Benchmark for CuC6O6S2F4·6H2O (P-1)

Volume. Calculations give 9.8 Å³/atom with r2SCAN+rVV10. Measurements give 10.48 Å³/atom (153 K, diffraction).